First-principles data

hybrid DFT (HSE06) predicts that monoclinic HgAg4P12 (P21/c, #14) (temperature: 300) has a HSE06 lattice thermal conductivity κ_lat in the c direction at room temperature from the phonon Boltzmann equation of 0.96 W/(m K).

hybrid DFT (HSE06) predicts that orthorhombic V2Mg3O8 (Cmce, #64) has a volume of 11.0 Å^3/atom.

DFT (r2SCAN) predicts that rhombohedral MoBO3(01-12) (R-3c, #167) has a specific surface energy of 1.51 J m-2.

Experiment gives Ni2LuB2C (I4/mmm) an electron–phonon coupling constant of 1.14 (single crystal, by McMillan's formula, from Tc and the Debye temperature). linear response in PBEsol gives tetragonal Ni2LuB2C (I4/mmm, #139) an electron-phonon coupling constant λ of 0.82.

As measured, La3S4 (I-43d) has a resistivity of 350 μΩ cm (cubic, 300 K). DFT (r2SCAN) gives Th3P4-type La3S4 an electron-phonon resistivity at 300 K of 359.6 uOhm cm.

DFT (r2SCAN) gives rhombohedral GaAlB2O6 (R-3, #148) a volume of 8.2 Å^3/atom.

DFT (r2SCAN) predicts that hexagonal TaSnS2 (P63/mmc, #194) has a shear modulus of elasticity of 34 GPa and an E of 89 GPa.

DFT (r2SCAN) gives triclinic Al5Mg6CsTe14 (P1, #1) a bulk modulus B of 26 GPa.